First-principles data

tetragonal Pb2PdAgPt4 (space group I4/mmm) was studied in HSE06 hybrid DFT, where its density of states N(E) averaged over approximately EF ± 0.2 eV equals 0.349 states/eV per atom.

Within mBEEF, triclinic In4Ag4Se5S3 (space group P1) (+1% biaxial strain in the (001) plane) is found to have a calculated smallest direct gap of 0.835 eV.

hexagonal GaMo2C (space group P-6m2) (+0.75% shear strain between [1-100] and [11-20]) was studied in r2SCAN meta-GGA, where its average band velocity magnitude at EF equals 3.747 10⁵ m/s, its strain energy equals 0.234 meV per atom and its shear component of the stress tensor equals 0.635 GPa.

tetragonal Mg2GeSiN4 (space group I-42m) was studied in PET-OMat-S (machine-learned potential) (remark: without LO-TO splitting), where its maximum zone-center phonon frequency (no LO-TO splitting) equals 747 cm⁻¹.

Within HSE06 hybrid DFT, tetragonal Ni3PdFeCu3 (space group P4mm) (remark: doubtful: the cell isn't fully relaxed) is found to have a magnetization M of 0.8 μB/atom.

Within MEAM (force field), tetragonal Pd5Co3 (space group P4/mmm) (+1.5% biaxial strain in the (001) plane) is found to have a strain energy of 6.264 meV per atom and a mean in-plane stress σ∥ (positive = tensile) of 4.817 GPa.

rhombohedral Sc2SiS (space group R-3m) was studied in DFT (PBEsol), where its ΔHf equals -1.3 eV atom⁻¹.

Within DFT (PBEsol), delafossite AlAgO2 (space group R-3m) (-1.6% uniaxial strain along [1-100]) is found to have a calculated VBM–CBM gap of 1.5 eV. Experiment gives unstrained AlAgO2 (3-layer polytype, R-3m) a band gap of 3.2 eV (powder, diffuse reflectance).

Within rSCAN, monoclinic Y2SSe2 (space group C2/m) (remark: doubtful: it includes the strain energy of another functional's geometry) is found to have a ΔHf of -2.3 eV atom⁻¹.

Within r2SCAN meta-GGA, orthorhombic GaCd5Mn2 (space group Pbam) (on the lattice of Mn2Zn5Ga) is found to have a bulk modulus B of 269 GPa.

Within SCAN+rVV10, trigonal Nb6Ti7Li2O30 (space group P3) (-1.5% uniaxial strain along [1-100]) is found to have a calculated smallest direct gap of 2.943 eV.

Within DFT (PBEsol), Ag3TeSe4 (space group Cmmm) (+0.5% uniaxial strain along [001]) is found to have a strain energy of 0.092 meV per atom and a σ_uniaxial (tensile > 0) of 0.269 GPa.

Within DFT (PBEsol), orthorhombic Cd4N2Se (space group Cmcm) (on the lattice of Ca4N2Se) is found to have a density of states N(E) averaged over approximately EF ± 0.4 eV of 0.156 states/eV per atom.

MnP-type ZrTe (at 1 GPa) was studied in DFT-LDA, where its density of states N(E) averaged over approximately EF ± 0.2 eV equals 0.430 states/eV per atom.

monoclinic AlIn5P6 (space group Pm) was studied in TASK, where its calculated VBM–CBM gap equals 2.2 eV.

Within r2SCAN meta-GGA, rhombohedral Ge7S6Se (space group R-3) is found to have an atomic volume of 21 Å3/atom.